Calculated properties

When ZnCsBAsPO<sub>8</sub> (P1, no. 1) is calculated with PBE (remark: doubtful: it includes the strain energy of another functional's geometry), the ΔH<sub>mix</sub> relative to CsZnBP<sub>2</sub>O<sub>8</sub> (P-1) and CsZnBAs<sub>2</sub>O<sub>8</sub> (P-1) is 3.558 meV atom⁻¹.
In the lab, Te6O11Br2 (Cmcm) shows a = 11.816, b = 6.88, c = 15.823 Å (diffraction, on the paper's own axes). We ran PBE+D3(BJ) on Te<sub>6</sub>O<sub>11</sub>Br<sub>2</sub> (Cmcm, no. 63) and found that its lattice parameter along the a axis is 11.75 angstrom, its lattice constant b is 6.911 angstrom and its unit-cell edge length c is 15.60 angstrom.